DFT-PBEsol run on ScAl4P5 (scandium aluminum phosphide) (I-4, No. 82) (remark: doubtful) finished: hole effective mass mh* harmonically averaged over directions = 0.716 m_e
PET-OMAD-S (machine-learned potential) run on ScPb2TaO6 (scandium lead tantalum oxide) (Amm2, No. 38) (remark: without LO-TO splitting) finished: highest Γ-point phonon frequency = 727 cm-1; vs experimental value: ScPb2TaO6 (Fm-3m): highest zone-centre phonon = 823 cm⁻¹ (single crystal, Raman scattering)